DFT results

At the PW91 level, W$_{3}$GeSi$_{5}$ (Fmm2) (remark: doubtful: the average over energy may be far from the value at the Fermi level itself, and can even change the other way) shows an electronic density of states near the Fermi level (within about 0.2 eV) of 0.095 states/eV per atom.

At the r2SCAN+rVV10 level, the magnesium chromium sulfide MgCr$_{2}$S$_{4}$ (Fd$\bar{3}$m) (at 5 GPa) shows a polycrystalline Poisson's ratio ν (Hill average) of 0.376, a speed of sound (longitudinal, polycrystalline) of 6.713 km/s, an aggregate shear-wave velocity V$_{S}$ of 2.993 km/s and a Debye temperature from elastic constants of 385.5 K.

At the DFT-PBE level, the cobalt platinum germanide CoPt$_{3}$Ge$_{4}$ (Pm) shows a lattice constant a of 5.608 Å, a b of 3.683 Å, a unit cell dimension c of 6.158 Å, a D$_{calc}$ of 12.20 g/cm³, a mean distance to the closest neighbouring atom of 2.454 Å and a β (conventional cell) of 90.17 degrees.

According to PBE+U, the strontium thallium manganese fluoride SrTlMn$_{2}$F$_{7}$ (Imma) has a magnetic moment per atom of 0.00 μB per atom.

According to RPBE, B2 RuSi (-4.5% uniaxial strain along [001]) (remark: doubtful) has an electronic density of states near the Fermi level (within about 0.2 eV) of 0.132 states/eV per atom.

At the PBEsol+U level, GeTi$_{3}$O$_{8}$ (P2/m) shows an electron band mass of 0.81 mₑ.

At the GLLB-SC level, the yttrium scandium indium nitride YScInN$_{3}$ (I4mm) (-2% biaxial strain in the (100) plane) shows a hole effective mass (harmonic mean over directions) of 0.516 mₑ.

At the PET-OMat-S (machine-learned potential) level, ordered Hf$_{0.5}$Ti$_{0.5}$WSi$_{2}$ (Pm) shows a compression modulus of 181 GPa.

According to DFT-PBE, a 2D sheet of BeSiCS has a mean distance to the closest neighbouring atom of 1.900 Å, a separation of the outermost nuclei along the surface normal of 3.154 Å, a lattice constant a of 3.237 Å and a mean bond length between the S site and its 3 nearest neighbours of 2.272 Å.

According to EAM (force field), L12 Ni3Fe (Pm-3m) (at 2.5 GPa) has a lowest zone-center optical phonon frequency (negative if imaginary) of 293.5 1/cm.

At the EAM (force field) level, TiWAl4 (Amm2) shows a lowest zone-center optical phonon frequency (negative if imaginary) of 105.8 1/cm.

According to SevenNet-l3i5 (machine-learned potential), the copper indium aluminum oxide Cu$_{3}$InAlO$_{6}$ (R3m) has a modulus of rigidity (Hill average) of 18.36 GPa, a Hill-averaged Young's modulus of 52.92 GPa, an elastic constant C$_{11}$ of 185.3 GPa, an elastic constant C$_{12}$ of 128.1 GPa, an elastic constant C$_{13}$ of 129.9 GPa and an elastic constant C$_{33}$ of 202.2 GPa.

At the DFT-PBEsol level, SrPtSb (P-6m2) (+1.5% biaxial strain in the (0001) plane) shows a volume per atom of 26.3 Å3/atom.

At the DFT-r2SCAN level, the copper scandium gallium oxide Cu$_{2}$ScGaO$_{4}$ (P$\bar{3}$m1) shows an electron band mass of 0.50 mₑ.

At the PBEsol+D3 level, Cs2PbO3 (Cmc21) (at 1 GPa) (remark: doubtful) shows a hole effective mass (harmonic mean over directions) of 2.616 mₑ.

At the PBE0@PBE level, MoSSe (P$\bar{6}$m2) (-0.5% uniaxial strain along [0001]) shows a calculated energy band gap of 1.82 eV. In the lab, MoSSe (P3m1) shows a band gap of 1.96 eV (film, 1 layer, 13 K, scanning tunnelling spectroscopy).

At the PET-OMAD-S (machine-learned potential) level, beta-tin Si shows a volume per atom of 15.0 Å3/atom. In the lab, Si (Fd-3m) shows a volume of 20.02 Å³/atom (diffraction).

At the DFT (LDA) level, the cobalt nickel oxide CoNiO$_{2}$ (P2/m) (+2.4% biaxial strain in the (001) plane, other dimensions held) shows a maximum site-projected spin moment of 2.275 Bohr magnetons, a strain energy per atom of 16.03 meV/atom and a half-trace of the in-plane stress tensor (compression negative) of 11.80 GPa.

According to DFT-PBE, the tantalum oxide Ta$_{2}$O$_{5}$ (Pbam) has a volume per atom of 17.4 Å3/atom. When Ta2O5 (Pmmm) is measured, the volume is 12.73 Å³/atom (diffraction).

At the EAM (force field) level, hcp Cu (P63/mmc) shows an elastic constant C$_{44}$ of 29.26 GPa, a polycrystalline Poisson's ratio ν (Hill average) of 0.357, a speed of sound (longitudinal, polycrystalline) of 4.799 km/s, an aggregate shear-wave velocity V$_{S}$ of 2.261 km/s and a Debye temperature from elastic constants of 331.1 K. Experiment gives Cu (Fm-3m) a longitudinal speed of sound of 4560 m/s, a transverse speed of sound of 2.33 km/s (annealed) and a Debye temperature of 340 K (approximate value). Experiment gives Cu (fcc, Fm-3m) a Poisson's ratio of 0.35.

According to DFT (LDA), a 2D sheet of ordered MoSe$_{0.5}$S$_{1.5}$ (-1.6% biaxial strain in its plane) has a calculated E$_{g}$^dir of 1.745 eV.

At the SevenNet-0 (machine-learned potential) level, ordered CdS$_{0.5}$Se$_{0.5}$ (P3m1) shows a ΔH$_{f}$ of -0.63 eV per atom.

According to DFT-PBEsol, the tantalum vanadium tungsten nitride Ta$_{3}$VW$_{2}$N$_{6}$ (Pmm2) has a ΔH$_{f}$ of -1.03 eV per atom.

According to PBE+D3(BJ), the titanium chloride TiCl$_{4}$ (P2/c) (-1.6% biaxial strain in the (001) plane) has a strain energy per atom of 1.497 meV/atom and a half-trace of the in-plane stress tensor (compression negative) of -0.406 GPa.

According to PBE0@PBE, ordered Sn$_{0.5}$Ge$_{0.5}$F$_{4}$ (C2/m) (+1% uniaxial strain along [010]) has a calculated energy band gap of 6.49 eV.

At the rSCAN level, the rubidium oxide RbO (Fm$\bar{3}$m) (remark: doubtful: it includes the strain energy of another functional's geometry) shows a structural energy difference relative to the P$\bar{6}$2m form of 685.7 meV/atom.

According to DFT-PBEsol, PbFe$_{2}$OS$_{2}$ (Pmmn) (on the lattice of BaFe2OS2) has a mean distance to the closest neighbouring atom of 2.152 Å and a mean bond length between the Pb site and its 2 nearest neighbours of 2.460 Å.

At the LAK level, Na$_{2}$BiSbO$_{4}$ (P1) shows a hole effective mass (harmonic mean over directions) of 1.251 mₑ.

At the MACE-MPA-0 (machine-learned potential) level, the lanthanum bismuth iron oxide La$_{2}$BiFeO$_{6}$ (R$\bar{3}$) shows a lowest zone-center optical phonon frequency (negative if imaginary) of 83.19 1/cm.

According to PBEsol+D3(BJ), MgHgZn2O4 (P3m1) (+6.75% shear strain between [0001] and [1-100]) (remark: without LO-TO splitting) has a highest optical phonon frequency at Γ of 611 1/cm.

At the r2SCAN+D4 level, ordered Mg$_{0.5}$Zn$_{0.5}$Cu$_{3}$ (P4/mmm) shows an electronic density of states near the Fermi level (within about 0.2 eV) of 0.282 states/eV per atom.

At the PET-OMAD-S+D3(BJ) (machine-learned potential) level, ordered Sn$_{0.5}$Si$_{0.5}$C (P6$_{3}$mc) (-2.4% biaxial strain in the (0001) plane, other dimensions held) shows a strain energy per atom of 20.11 meV/atom and a half-trace of the in-plane stress tensor (compression negative) of -11.22 GPa.